DFT results

Calculations on In2Ga2TeS5 (Cm) with r2SCAN+D3(BJ) yield a crystallographic density D$_x$ of 4.534 g/cm3, an average nearest-neighbour interatomic distance of 2.361 Å, a cell length a of 19.91 Å, a cell length b of 3.885 Å, a c of 6.223 Å and a conventional unit-cell parameter β of 90.76 degrees.
With r2SCAN meta-GGA, we obtain for GaB (#160) a crystallographic density D$_x$ of 5.548 g/cm3, an average nearest-neighbour interatomic distance of 2.014 Å, a cell length a of 3.086 Å, a c of 17.53 Å and an average distance from the Ga site to its first coordination shell of 2.332 Å.
Calculations on Ca$_3$CdF$_8$ (#221) with r2SCAN meta-GGA yield a crystallographic density D$_x$ of 3.966 g/cm3, an average nearest-neighbour interatomic distance of 2.354 Å, a cell length a of 5.440 Å, an average distance between Ca and its 8 nearest neighbours of 2.357 Å and an average distance between Cd and its 8 nearest neighbours of 2.353 Å.
Calculations on FeB$_2$O$_4$ (#15) with HSE06 hybrid DFT (remark: not the ground state) yield a crystallographic density D$_x$ of 4.151 g/cm3, an average nearest-neighbour interatomic distance of 1.554 Å, a cell length a of 9.495 Å, a cell length b of 5.656 Å, a c of 4.426 Å and a conventional unit-cell parameter β of 107.7 degrees.
Calculations on La$_6$Zn$_4$AlSn (#139) with r2SCAN meta-GGA yield a crystallographic density D$_x$ of 6.257 g/cm3, an average nearest-neighbour interatomic distance of 3.261 Å, a cell length a of 5.279 Å, a c of 23.63 Å and an average distance from the Sn site to its 8 nearest neighbors of 3.374 Å.
Calculations on BeZn$_3$S$_4$ (#38) with r2SCAN meta-GGA yield a crystallographic density D$_x$ of 3.794 g/cm3, an average nearest-neighbour interatomic distance of 2.225 Å, a cell length a of 3.718 Å, a cell length b of 7.440 Å, a c of 10.55 Å and an average distance from the Be site to its 4 nearest neighbors of 2.178 Å.
Calculations on ordered SnS$_{0.25}$Se$_{0.5}$Te$_{0.25}$ (#25) with r2SCAN meta-GGA yield a crystallographic density D$_x$ of 5.780 g/cm3, an average nearest-neighbour interatomic distance of 2.869 Å, a cell length a of 4.237 Å, a cell length b of 6.104 Å, a c of 8.803 Å and an average distance between Sn and its 6 nearest neighbours of 3.064 Å.
Calculations on WCu$_4$ (#87) with r2SCAN meta-GGA yield a crystallographic density D$_x$ of 11.73 g/cm3, an average nearest-neighbour interatomic distance of 2.496 Å, a cell length a of 5.647 Å, a c of 3.887 Å and an average distance from the Cu site to its 12 nearest neighbors of 2.600 Å.
With r2SCAN meta-GGA, we obtain for Ca2HgZnS4 (R3m) a crystallographic density D$_x$ of 3.701 g/cm3, an average nearest-neighbour interatomic distance of 2.530 Å, a cell length a of 4.179 Å, a c of 42.21 Å and an average distance from the Ca site to its 4 nearest neighbors of 2.670 Å.
With r2SCAN meta-GGA, we obtain for TaNbAl4 (F-43m) a crystallographic density D$_x$ of 6.752 g/cm3, an average nearest-neighbour interatomic distance of 2.695 Å, a cell length a of 7.215 Å and an average distance from the Ta site to its 16 nearest neighbors of 3.024 Å.
Calculations on ordered Cd$_{0.6}$Mg$_{0.4}$S$_{0.2}$Te$_{0.8}$ (#44) with r2SCAN meta-GGA yield a crystallographic density D$_x$ of 4.745 g/cm3, an average nearest-neighbour interatomic distance of 2.739 Å, a cell length a of 4.528 Å, a cell length b of 4.529 Å, a c of 31.68 Å and an average distance from the Mg site to its 4 nearest neighbors of 2.790 Å.
With r2SCAN meta-GGA, we obtain for LaRu$_3$B$_2$ (#191) a crystallographic density D$_x$ of 9.462 g/cm3, an average nearest-neighbour interatomic distance of 2.343 Å, a cell length a of 5.578 Å, a c of 3.020 Å and an average distance from the La site to its 20 nearest neighbors of 3.171 Å. Experimentally, it has a = 5.605, c = 3.006 Å (diffraction).
With r2SCAN meta-GGA, we obtain for tetragonal Li₂HgSnTe₄ (No. 121) a crystallographic density D$_x$ of 5.306 g/cm3, an average nearest-neighbour interatomic distance of 2.758 Å, a cell length a of 6.404 Å and an average distance from the Li site to its 4 nearest neighbors of 2.738 Å.
Calculations on NiPtF$_6$ (#148) with r2SCAN meta-GGA yield a crystallographic density D$_x$ of 6.423 g/cm3, an average nearest-neighbour interatomic distance of 1.955 Å, a c of 13.64 Å, an average distance between Pt and its 6 nearest neighbours of 1.951 Å and an average distance between Ni and its 6 nearest neighbours of 1.982 Å. Experimentally, NiPtF6 (R-3) has a density of 6.35 g/cm³ (LiSbF6 type, powder) and c = 13.756 Å (single crystal, X-ray diffraction).
Calculations on V$_6$AlZn (#200) with r2SCAN meta-GGA yield a crystallographic density D$_x$ of 6.142 g/cm3, an average nearest-neighbour interatomic distance of 2.443 Å, a cell length a of 4.756 Å and an average distance from the Zn site to its 12 nearest neighbors of 2.657 Å.
Calculations on Bi$_3$AsS$_3$Te$_3$ (#6) with r2SCAN+D3(BJ) yield a crystallographic density D$_x$ of 6.751 g/cm3, an average nearest-neighbour interatomic distance of 2.818 Å, a cell length a of 7.126 Å, a cell length b of 4.085 Å, a c of 10.29 Å and a conventional unit-cell parameter β of 104.3 degrees.
With r2SCAN meta-GGA, we obtain for V$_6$NbMo (#38) a crystallographic density D$_x$ of 7.262 g/cm3, an average nearest-neighbour interatomic distance of 2.575 Å, a cell length a of 4.327 Å, a cell length b of 6.109 Å, a c of 8.556 Å and an average distance from the Nb site to its 8 nearest neighbors of 2.650 Å.
With r2SCAN meta-GGA, we obtain for InSi5 (P4/mmm) a crystallographic density D$_x$ of 4.190 g/cm3, an average nearest-neighbour interatomic distance of 2.617 Å, a cell length a of 3.301 Å, a c of 9.282 Å and an average distance from the Si site to its 12 nearest neighbors of 2.855 Å.
With r2SCAN meta-GGA, we obtain for nickel monoboride (#141) a crystallographic density D$_x$ of 7.296 g/cm3, an average nearest-neighbour interatomic distance of 1.932 Å, a cell length a of 2.938 Å, a c of 14.66 Å and a shortest distance between nickel and a neighbouring atom of 2.082 Å. In the lab, NiB (CrB type, Cmcm) shows a density of 7.13 g/cm³.
Calculations on Pb$_3$Se$_4$ (#55) with r2SCAN meta-GGA yield a crystallographic density D$_x$ of 7.263 g/cm3, an average nearest-neighbour interatomic distance of 2.844 Å, a cell length a of 8.284 Å, a cell length b of 12.16 Å, a c of 4.255 Å and an average distance from the Se site to its first coordination shell of 3.017 Å.
With r2SCAN meta-GGA, we obtain for IrCuAl$_2$ (#187) a crystallographic density D$_x$ of 9.292 g/cm3, an average nearest-neighbour interatomic distance of 2.580 Å, a cell length a of 2.828 Å, a c of 7.991 Å and an average distance from the Ir site to its 12 nearest neighbors of 2.704 Å.
Calculations on W$_2$IrPt (#123) with r2SCAN meta-GGA yield a crystallographic density D$_x$ of 20.78 g/cm3, an average nearest-neighbour interatomic distance of 2.737 Å, a cell length a of 2.737 Å, a c of 8.056 Å and a shortest distance between tungsten and a neighbouring atom of 2.737 Å.
Calculations on Cu$_3$Pt (#25) with r2SCAN meta-GGA yield a crystallographic density D$_x$ of 12.69 g/cm3, an average nearest-neighbour interatomic distance of 2.555 Å, a cell length a of 2.769 Å, a cell length b of 4.214 Å, a c of 4.327 Å and an average distance from the Pt site to its 12 nearest neighbors of 2.622 Å.
Calculations on TaCr$_7$ (#139) with r2SCAN meta-GGA yield a crystallographic density D$_x$ of 9.277 g/cm3, an average nearest-neighbour interatomic distance of 2.492 Å, a cell length a of 4.092 Å, a c of 11.65 Å and an average distance from the Ta site to its 8 nearest neighbors of 2.549 Å.